Simulation summary

With r2SCAN meta-GGA, we obtain for GaCoDy3S7 (P63) a volume of 20.3 Å³ per atom.
Calculations on InNi2Ho4Ge4 (C2/m) with r2SCAN meta-GGA yield a density of 9.21 g/cm³, an energy above competing phases of -24 meV/atom and a states at Fermi level of 0.29 per eV per atom.
With r2SCAN meta-GGA, we obtain for AuPa3 (Cccm) a largest atomic moment of 0.23 μB, a magnetisation of 0.00 T and a size of the spin polarisation at Fermi level of 0.0 %.
Calculations on HgMg2F6 (P-31m) with DFT (PBEsol) yield a volume of 12.8 Å³ per atom.
With HSE06 hybrid DFT, we obtain for Li7N2Cl (R3m) a calculated least direct gap of 2.68 eV.
With DFT (PBE), we obtain for Ta2W2O11 (R-3m) a formation energy of -2.49 eV per atom.
Calculations on inverse spinel Mn2FeO4 (Imma) with r2SCAN meta-GGA yield a density of 4.99 g/cm³, an energy above competing phases of 22 meV/atom and a cohesive energy of 5.13 eV/atom.
Calculations on AuIrMg2 (Fm-3m) with r2SCAN meta-GGA yield a formation energy of -0.45 eV per atom.
Calculations on Ni2FeGe (Fm-3m) (double counting: fixed, kelvin: 600) with PBEsol+DMFT at 600 K with a fixed double counting, paramagnetic yield a paramagnet's gap by DMFT of 0.0 eV, a paramagnet's largest lasting local moment along one axis by DMFT of 2.5 μB and a largest instantaneous local moment along one axis by DMFT of 2.68 μB.
Calculations on CrWB (P-62m) with DFT (PBE) yield a formation energy of -0.36 eV per atom.
With DFT (PBE), we obtain for β-MnO2 (P42/mnm) a largest atomic moment of 2.22 μB, a magnetisation of 0.00 T and a lead of parallel spins over the best other order of -112.2 meV per magnetic atom. As measured, it has an ordered moment of 2.34 μB (rutile, for Mn, neutron scattering).
Calculations on Ni3Se4O10Cl2 (C2/m) with r²SCAN+U yield a volume of 14.6 Å³ per atom.
Calculations on Hg4SF2 (C2) with r²SCAN+D4 yield a density of 9.35 g/cm³.
Calculations on NiCsBr3 (P63/mmc) with r²SCAN+rVV10 yield a shear modulus of 18.4 GPa and a Young's modulus of 45.5 GPa.
With r²SCAN+U, we obtain for CeBe3Ta4O12 (P-1) (remark: the magnetic order is undecided) a largest atomic moment of 1.05 μB, a magnetisation of 0.00 T, a size of the spin polarisation at Fermi level of 0.0 % and a lead of parallel spins over the best other order of -2.5 meV per magnetic atom.
With r2SCAN meta-GGA, we obtain for Cs2Be2S3O12 (P1) a density of 3.15 g/cm³ and a cohesive energy of 4.72 eV/atom.
Calculations on NaBF4 (P212121) with r2SCAN meta-GGA yield a density of 2.64 g/cm³, an energy above competing phases of 8 meV/atom and a cohesive energy of 4.97 eV/atom. As measured, NaBF4 (orthorhombic, Cmcm) has a density of 2.47 g/cm³ (293 K).
Calculations on Be3SiB2 (I-42d) with DFT (PBE) yield a shear modulus of 181 GPa and a Young's modulus of 395 GPa.
Calculations on ZrHfSe4 (P2/m) with HSE06 hybrid DFT yield a calculated band gap of 1.03 eV.
With r²SCAN+rVV10, we obtain for TcMn2RbN4 (I-42m) a density of 5.22 g/cm³, an energy above competing phases of 241 meV/atom, a cohesive energy of 4.46 eV/atom and a states at Fermi level of 0.02 per eV per atom.
Calculations on Fe2BaP4 (I4/mmm) with r2SCAN meta-GGA yield a calculated band gap of 0.00 eV.
Calculations on Cu2BiNaF8 (I422) with r2SCAN meta-GGA yield a calculated band gap of 2.29 eV.
Calculations on CoTeO4 (I41md) with HSE06 hybrid DFT yield a volume of 11.1 Å³ per atom.
With r²SCAN+U, we obtain for Fe2Gd2SrO7 (I4/mmm) a largest atomic moment of 6.85 μB, a magnetisation of 0.00 T and a lead of parallel spins over the best other order of -163 meV per magnetic atom.
Calculations on AuRbTe (Pmma) with DFT (PBE) yield a density of 5.45 g/cm³ and a cohesive energy of 2.77 eV/atom.
Calculations on EuGeO4H2 (I-42d) with r²SCAN+U, with Eu²⁺ and U = 5 eV yield a position of the lowest empty 4f level by r2SCAN+U of 13.7 eV and a position of the highest filled 4f level by r2SCAN+U of 3.0 eV.
With DFT (PBE), we obtain for Heusler GaPd2Sc a density of 8.33 g/cm³, an energy above competing phases of -43 meV/atom, a cohesive energy of 4.40 eV/atom and a states at Fermi level of 0.51 per eV per atom.
Calculations on Na3Ni10O20 (P-1) with r²SCAN+rVV10 yield a formation energy of -1.16 eV per atom.
With DFT (PBE), we obtain for Ir3Na2B5 (C2) a calculated band gap of 0.00 eV.
With r2SCAN meta-GGA, we obtain for Bi4PdRh (Cm) a shear modulus of 16 GPa and a Young's modulus of 44 GPa.
Calculations on SnCs4Te3 (R3m) with r²SCAN+rVV10 yield a net magnetic moment of 0.00 μB per atom.
Calculations on Bi2YLiCs2 (P-4m2) (start: r²SCAN) with G₀W₀@r²SCAN yield a least direct gap by G0W0 from r2SCAN of 2.29 eV and an excess of the least direct gap over the band gap by G0W0 from r2SCAN of 0.07 eV.